DFT results

## tetragonal SrMg2Bi2 [I4/mmm]
HSE results
volume: 31.0 Å^3/atom

## AgAuSn8 [C222]
HISS results
volume: 25.2 Å^3/atom

## orthorhombic Mg2Cd3S4Se [Imm2]
PET-OMAD-S (machine-learned potential) results
volume: 24.5 Å^3/atom

## tetragonal CsInTe2 [I-4m2]
r²SCAN results
volume: 40.8 Å^3/atom
measured: CsInTe2 (C2/c): volume = 42.56 Å³/atom (293 K, diffraction)

## monoclinic Ti3Mo5 [C2]
r²SCAN+SOC results
volume: 15.7 Å^3/atom

## tetragonal TaVCu6Zn4 [I4/mmm]
MACE-MPA-0 (machine-learned potential) results
volume: 13.2 Å^3/atom

## monoclinic Cd2HgZnSe4 [Cm], +0.8% (001) biaxial strain
DFT-LDA results
volume: 26.3 Å^3/atom

## AuCu4In [F-43m]
DFT-LDA results
volume: 13.3 Å^3/atom

## Pd3Cd [Pmm2]
r²SCAN results
volume: 15.9 Å^3/atom

## zinc-blende BeSe [F-43m]
r²SCAN results
volume: 17.2 Å^3/atom

## trigonal W3TiV2C6 [P3m1]
r²SCAN+SOC results
volume: 9.9 Å^3/atom

## hexagonal WAl [P6_3/mmc]
MACE-MPA-0 (machine-learned potential) results
volume: 15.7 Å^3/atom

## orthorhombic VWCu2 [Cmmm]
rMS-RPBEl results
volume: 13.1 Å^3/atom

## trigonal Pd2AuInSn [P3m1]
GGA-PBEsol results
volume: 18.9 Å^3/atom

## cubic Ba2ZrPbO6 [Fm-3m], +1% uniaxial deformation along [111]
GGA-PBEsol results
volume: 15.1 Å^3/atom

## trigonal GaAl2BP4 [P3m1]
GGA-PBEsol results
volume: 18.1 Å^3/atom

## Nb2GaC MAX phase [P6_3/mmc]
r²SCAN+rVV10 results
volume: 14.3 Å^3/atom

## rock-salt GaN [Fm-3m], +2% uniaxial strain along [001]
DFT-LDA results
volume: 9.2 Å^3/atom
measured: unstrained GaN (P63mc): volume = 11.52 Å³/atom (diffraction)

## tetragonal KNaCdSnS4 [I-4]
GGA-PBEsol results
volume: 26.3 Å^3/atom

## tetragonal RbKS [P4_2/mmc]
GGA-PBEsol results
volume: 35.5 Å^3/atom

## trigonal Rb2AgRhH6 [P-3m1], -3% (0001) biaxial strain
GGA-PBEsol results
volume: 15.1 Å^3/atom

## orthorhombic LuAu4In [Cmmm]
SOGGA11 results
volume: 19.6 Å^3/atom

## InGaTe3 [Cmc21]
BEEF-vdW results
volume: 35.4 Å^3/atom

## Ga2CO [P-4m2]
HSE results
volume: 12.1 Å^3/atom